DFT results

r2SCAN gives Sr6N2BiAs (Fm-3m) (on the lattice of Sr6N2BiSb) a computed band gap of 0.73 eV.
HSE06 predicts that tetragonal Nb4TaN5 (I4/mmm, No. 139) has a computed band gap of 0.00 eV.
MACE-MPA-0+D3(BJ) (machine-learned potential) gives orthorhombic Ta2O5 (Pmmn, No. 59) (-1.5% biaxial strain in the (010) plane) a volume of 13.8 Å³/atom. Experimentally, unstrained Ta2O5 (Pmmm) has a volume of 12.73 Å³/atom (diffraction).
PBE+D3 gives trigonal GaAlP2 (P3m1, No. 156) a volume of 20.5 Å³/atom.
r2SCAN predicts that hexagonal AcN (P63mc, No. 186) (remark: without LO-TO splitting) has a top optical phonon of 390 cm-1.
PBE gives polar orthorhombic ZrO2 (-3.6% biaxial strain in the (100) plane, other dimensions held) a computed smallest direct gap of 3.954 eV. Experiment gives unstrained ZrO2 (monoclinic, P21/c) a smallest direct gap of 5.3 eV (electron energy loss spectroscopy).
GLLB-SC predicts that Sr2ZnN2 (I4/mmm) (+2% biaxial strain in the (100) plane) has a mean electron mass of 0.41 m_e.
PBE+D3(BJ) gives rhombohedral Sb2Te3 (R-3m, No. 166) an energy of formation of -0.13 eV/atom. Experiment gives it a formation enthalpy of -56.5 kJ/mol (rhombohedral, 298 K).
PET-MAD-S 1.6 (machine-learned potential) predicts that HfV4C3 (P63/mmc) (at 2.5 GPa) has a volume of 11.1 Å³/atom.
MACE-MPA-0 (machine-learned potential) predicts that cubic BN (+1% biaxial strain in the (001) plane) has a volume of 6.1 Å³/atom. Experiment gives unstrained BN (F-43m) a volume of 5.91 Å³/atom (diffraction).
GFN1-xTB (tight binding) gives orthorhombic HfTi3O8 (Cmmm, No. 65) (+0.5% biaxial strain in the (001) plane) a volume of 9.8 Å³/atom.
PBEsol predicts that monoclinic TiNb5W2C4 (Pm, No. 6) (+0.8% uniaxial strain along [001]) has a computed band gap of 0.00 eV.
PBE predicts that TiNb7N8 (Pmmm) (remark: doubtful: it includes the strain energy of another functional's geometry) has an energy of formation of -1.26 eV/atom.
PBEsol gives trigonal Mg2ZnO3 (P-3m1, No. 164) (-1.5% uniaxial strain along [0001], other dimensions held) a lowest optical phonon at the zone centre (negative if imaginary) of 150.1 cm⁻¹, a mean electronic relative permittivity of 3.692, a long-wavelength refractive index (mean over directions) of 1.922 and a birefringence (extraordinary less ordinary index) of -0.029.
SevenNet-l3i5 (machine-learned potential) gives orthorhombic MnFe2Pd4Co5 (Pmm2, No. 25) an energy of formation of -0.02 eV/atom.
LDA gives WC-type NbN (P-6m2) a volume of 10.5 Å³/atom. When it is measured, the volume is 10.44 Å³/atom (diffraction).